At the TASK level, Pb₃SiO₆ [R3̄, #148] shows a calculated Eg of 0.96 eV. At the HSE06 hybrid DFT level, Hg₄Zn₂S₃Se₃ [P3m1, #156] shows a calculated Eg of 0.44 eV. At the r2SCAN meta-GGA level, monoclinic Cu₂SiS₃ (uniaxial strain ε = +1.2% along [001]) shows a calculated Eg of 1.51 eV. In the lab, unstrained Cu2SiS3 (Cc) shows a band gap of 2.56 eV (powder). According to HSE06 hybrid DFT, HgZn₃STe₃ [P3m1, #156] ((101̄0) in-plane biaxial strain of +2.4%, no out-of-plane cell relaxation) has a calculated Eg of 0.40 eV. At the GW (G0W0 from PBE) level, GaAl2As3 [C2221] shows a calculated Eg of 1.82 eV. According to HSE06 hybrid DFT, Zr₂S₃Te [Pmn2₁, #31] has a calculated Eg of 0.38 eV. According to WC, NaLiCdSnS₃Se [P1, #1] has a calculated Eg of 1.34 eV. At the LAK level, Tl₂H₂I₃Br [Fmm2, #42] ((001) in-plane biaxial strain of -0.5%) shows a calculated Eg of 2.68 eV. According to HSE12, Fe₆Co₂NiSi₃ [Imm2, #44] has a calculated Eg of 0.00 eV. At the HSE06 hybrid DFT level, Rb2CuBi [Cmcm] shows a calculated Eg of 1.14 eV. At the HISS level, Li4Hf2ZnIn5 [I4/mmm] shows a calculated Eg of 0.00 eV. At the r2SCAN meta-GGA level, ZrCo2Sb2 [I4/mmm] shows a calculated Eg of 0.00 eV. At the HSE06 hybrid DFT level, Cs₂NaInI₄ [P2/m, #10] ((001) in-plane biaxial strain of +3%) shows a calculated Eg of 3.42 eV. At the GW (G0W0 from HSE06) level, BaFCl [P4/nmm, #129] shows a calculated Eg of 8.54 eV. At the evGW0@r2SCAN level, Ba2GaO3Cl [P4/nmm] (on the lattice of Ba2ScO3Cl) shows a calculated Eg of 3.25 eV. According to DFT (PBEsol), Sc3CPb [Pm-3m] (on the lattice of Sc3BPb) has a calculated Eg of 0.00 eV.